Simulation summary

strontium iridium oxide (SrIrO4) (space group P21/c, monoclinic) by r2SCAN => K0 54 GPa
MgSi2Se5 (space group P1, triclinic) by r2SCAN+rVV10 => formation energy -0.73 eV atom⁻¹
copper gold germanide (Cu2AuGe) (space group Cmmm, orthorhombic) by r2SCAN => formation energy 0.01 eV atom⁻¹
VN2O7 (space group P1, triclinic) by r2SCAN+U+rVV10 => average volume per atom 13.5 Å3/atom
Fe-Rh-Al compound FeRhAl2 (space group P4/mmm, tetragonal) by r2SCAN => formation energy -0.67 eV atom⁻¹
ScOBr (space group Pmmn, orthorhombic) by r2SCAN+D4, harmonic => lowest optical phonon frequency ω_opt(Γ) in r2SCAN (< 0 if imaginary) 46 1/cm, maximum Γ-point phonon frequency ω_max (r²SCAN, no non-analytic term correction) 581 1/cm, lowest r2SCAN vibrational frequency among modes that double the unit cell (negative for an imaginary mode) 20 1/cm, r2SCAN imaginary soft-mode frequency (most negative value, 0 if none) 0 1/cm, upper limit of the r2SCAN phonon spectrum 654 1/cm, avg. phonon freq. (DFT, r2SCAN) 275 1/cm
vanadium manganese carbide (V7Mn5C4) (space group P4/mmm, tetragonal) by r2SCAN => ρ 6.30 g/cc, cohesive energy of the solid 5.34 eV atom⁻¹, DOS at EF 0.451 per eV per atom
zinc molybdenum oxide (Zn3MoO5) (space group P1, triclinic) by r2SCAN => ρ 5.66 g/cc, ΔE vs. competing phases 72 meV atom⁻¹, cohesive energy of the solid 4.43 eV atom⁻¹
gold scandium tin sulfide (Au2Sc2SnS4) (space group P3m1, trigonal) by r2SCAN+rVV10 => ρ 6.05 g/cc, ΔE vs. competing phases 136 meV atom⁻¹, cohesive energy of the solid 4.75 eV atom⁻¹, DOS at EF 0.19 per eV per atom
hafnium ruthenium selenide (HfRu2Se6) (space group Pmn21, orthorhombic) by r2SCAN+rVV10 => ρ 7.74 g/cc, ΔE vs. competing phases 90 meV atom⁻¹, cohesive energy of the solid 4.82 eV atom⁻¹
ytterbium scandium sulfide (YbSc2S4) (space group Pnma, orthorhombic) by HSE06 => calculated min. direct gap 0.89 eV, ρ 4.46 g/cc, ΔE vs. competing phases 6 meV atom⁻¹
magnesium cadmium silicide (MgCdSi) (space group P2/m, monoclinic) by r2SCAN => average volume per atom 20.8 Å3/atom
MoSbS4 (space group P1, triclinic) by r2SCAN+rVV10 => average volume per atom 21.3 Å3/atom
titanium oxide (TiO2) (space group C2/c, monoclinic), (130) facet by r2SCAN => γ_surf 0.97 J m⁻² [lab value: TiO2 (rutile, P42/mnm): mean surface energy = 2.2 J/m² (anhydrous surface)]
niobium nitride (NbN) (space group P-62m, hexagonal) by r2SCAN => ρ 7.75 g/cc, cohesive energy of the solid 6.95 eV atom⁻¹, DOS at EF 0.117 per eV per atom [lab value: NbN (NaCl type, Fm-3m): cohesive energy = 7.49 eV per atom; NbN (δ, cubic, Fm-3m): density = 8.3 g/cm³]
lithium silver aluminum sulfide (LiAgAl2S4) (space group I-4, tetragonal) by r2SCANh => average volume per atom 20.5 Å3/atom
PbSn2 (space group C2/m), (100) surface by r2SCAN => γ_surf 0.50 J m⁻²
rock-salt LaSb (space group Fm-3m) by the RPA on formation and cohesion (on r2SCAN's orbitals) => ΔEf^RPA -1.40 eV atom⁻¹ [lab value: formation enthalpy = -261.1 kJ/mol, or -1.353 eV/atom (300 K, direct-reaction isoperibol calorimetry)]
strontium nickel hydride (Sr3Ni2H9) (space group P-3m1, trigonal) by r2SCAN => ρ 4.27 g/cc, ΔE vs. competing phases 9 meV atom⁻¹, cohesive energy of the solid 3.06 eV atom⁻¹, DOS at EF 0.09 per eV per atom
CuAl2-type FeGe2, (110) facet by PBEsol => electron work function 4.67 eV
protactinium selenide (Pa2Se3) (space group Pnma, orthorhombic) by r2SCAN => maximum local magnetic moment 1.23 Bohr magnetons, net magnetization 0.00 T, magnitude of the spin polarization at the Fermi level 0.00 %, energy change from FM to the most stable non-FM ordering -20 meV per magnetic atom
RhVOF4 (space group Cc) by r2SCAN+U => average volume per atom 11.3 Å3/atom
Cm2ZrO5 (space group C2/c, monoclinic) by r2SCAN => ρ 9.51 g/cc, ΔE vs. competing phases 38 meV atom⁻¹, cohesive energy of the solid 7.01 eV atom⁻¹
β-NaFeO2-type MgSiN2 by HSE06 => calculated band gap 5.53 eV [lab value: band gap = 5.6 eV (wurtzite-type superstructure, orthorhombic, powder, X-ray absorption and emission spectroscopy)]
C2NF3 (space group P21/c, monoclinic) by G₀W₀@r2SCAN => calculated minimum direct band gap (G0W0+SOC) 12.74 eV, calculated minimum direct gap minus fundamental gap from G0W0 with spin-orbit coupling 0.00 eV
lanthanum molybdenum oxide (La2MoO5) (space group P4/m, tetragonal) by r2SCAN => total magnetic moment per atom 0.00 μB per atom
zinc niobium nitride (ZnNbN) (space group P3m1, trigonal) by r2SCAN => formation energy -0.61 eV atom⁻¹
BaTi2O4 (space group P21/m) by r2SCAN+U => average volume per atom 14.5 Å3/atom
scandium molybdenum nitride (ScMo2N3) (space group P63/mcm, hexagonal) by r2SCAN => average volume per atom 10.3 Å3/atom
Mg2Fe2SnRu2O12 (space group C2/m, monoclinic) by r2SCAN => ρ 5.45 g/cc, ΔE vs. competing phases 175 meV atom⁻¹, cohesive energy of the solid 4.91 eV atom⁻¹
potassium vanadium telluride (KV3Te3) (space group P-1, triclinic), (001) facet by r2SCAN+rVV10 => γ_surf 0.27 J m⁻²
tin sulfide (Sn3S4) (space group C2/m, monoclinic) by r2SCAN+rVV10 => total magnetic moment per atom 0.00 μB per atom